Calculated properties

At the SCAN level, cubic beryllium selenide in No. 225 shows an average volume per atom of 14.8 Å^3/atom.
At the PBEsol level, Bi-IV in Cmce (-0.8% biaxial strain in the (001) plane) shows a lattice parameter along the a axis of 11.25 Å, a cell length b of 6.610 Å, a unit-cell parameter c of 6.583 Å, a theoretical density of 11.34 g cm⁻³, a mean nearest-neighbour distance of 3.295 Å and a shortest center-to-vertex distance in the Bi coordination polyhedron of 3.246 Å. As measured, Bi (Cmce) has a = 4.53, c = 4.87 Å (film, 1 layer, 295 K, STM, on the paper's own axes). As measured, unstrained Bi (A7, R-3m) has a density of 9.8 g/cm³ (293 K).
According to GFN1-xTB (tight binding), a two-dimensional structure of ordered W0.5Mo0.5S2 (both in-plane lattice constants changed by -1%) has a frequency of the lowest Γ-point optical mode (negative values denote imaginary frequencies) of 119.2 cm-1.
According to rev-vdW-DF2, PtSiCSn in R3m has a frequency of the lowest Γ-point optical mode (negative values denote imaginary frequencies) of 88.42 cm-1.
According to PBE, rhombohedral lanthanum gallate (ε_biax = -1.2% in the (0001) plane) (remark: without LO-TO splitting) has a highest Γ-point phonon frequency of 684 cm-1.
At the PET-OMat-S (machine-learned potential) level, tetragonal ordered AuAl1.25Ga0.75 in No. 111 shows an E_form of -0.37 eV per atom.
At the PET-OMat-S (machine-learned potential) level, WTi3Si4 in Pm (-0.5% uniaxial strain along [100]) shows a strain-induced change in total energy of 0.313 meV atom⁻¹ and a tension-positive uniaxial stress of -1.427 GPa.
According to r²SCAN, monoclinic GeTi3O8 in No. 12 has an average volume per atom of 10.1 Å^3/atom.
At the PBE level, orthorhombic GaAlSbBi in No. 25 shows a theoretical density of 5.589 g cm⁻³, a mean nearest-neighbour distance of 2.729 Å, a lattice parameter along the a axis of 4.478 Å, a cell length b of 4.482 Å, a unit-cell parameter c of 6.327 Å and an average of the 4 shortest interatomic distances from the Sb site of 2.716 Å.
At the PBE+D3(BJ) level, trigonal In8Te3Se3S2 in No. 156 (uniaxial strain ε = +2.4% along [1-100]) shows an average volume per atom of 31.2 Å^3/atom.
According to PET-OMat-S (machine-learned potential), tetragonal PtIr3Si4 in No. 99 has a frequency of the lowest Γ-point optical mode (negative values denote imaginary frequencies) of 59.50 cm-1.
At the PET-OMat-S (machine-learned potential) level, InGa4AsSb4 in R3m shows an E_form of -0.13 eV per atom.
According to r²SCAN, monoclinic scandium pyrogermanate in No. 15 (in the Ga2Ge2O7 lattice) has a calculated band-gap energy of 4.61 eV.
According to PET-OMat-S (machine-learned potential), ZrSn3S8 in R-3m has an E_form of -0.63 eV per atom.
At the vdW-DF-C09 level, CuZn2O3 in Cm shows a max. atomic spin moment ms of 0.002 μ_B.
According to r²SCAN, orthorhombic CuRuRhNiAl4 in No. 25 has an average volume per atom of 12.8 Å^3/atom.
At the PBE level, tetragonal Sr2PbTi3O9 in No. 123 (ε_biax = -1% in the (001) plane) (remark: doubtful) shows a harmonic average of the effective mass of holes over crystal directions of 1.444 mₑ.
At the PBEsol level, tetragonal gallium antimonide in No. 119 (uniaxial strain ε = -1.5% along [110]) shows a density of states within about 0.2 eV of the Fermi energy of 0.391 states/eV per atom, an average Fermi velocity of 12.05 10⁵ m/s and a tension-positive uniaxial stress of -1.805 GPa.
At the r²SCAN level, Ruddlesden-Popper Ba2ZrO4 shows a calculated band-gap energy of 3.61 eV.
According to vdW-DF-cx, InScO3 in R32 (remark: doubtful: it includes the strain energy of another functional's geometry) has an E_form of -2.71 eV per atom.
According to r²SCAN, monoclinic zinc pyroarsenate in No. 12 (uniaxial strain ε = +2% along [010]) has an average volume per atom of 12.0 Å^3/atom. Experiment gives unstrained Zn2As2O7 (C2/c) a volume of 12.13 Å³/atom (240 K, diffraction).
According to MACE-MPA-0 (machine-learned potential), trigonal In6NP3Sb2 in No. 156 has an isotropic shear modulus μ (Hill approximation) of 14.68 GPa, a Young's modulus E in the Hill approximation of 40.56 GPa, an elastic constant C11 of 75.83 GPa, an elastic constant C12 of 50.37 GPa, an elastic constant C13 of 41.47 GPa and an elastic constant C33 of 94.40 GPa.
According to r²SCAN, rhombohedral MgSnSb2 in No. 160 (remark: doubtful) has a unit-cell parameter c of 22.43 Å.
At the PBEsol level, a two-dimensional structure of germanium monoselenide (-2% in-plane uniaxial strain perpendicular to the shortest lattice vector) shows a strain-induced change in total energy of 1.552 meV atom⁻¹ and a uniaxial stress (tension positive) of -0.577 N/m.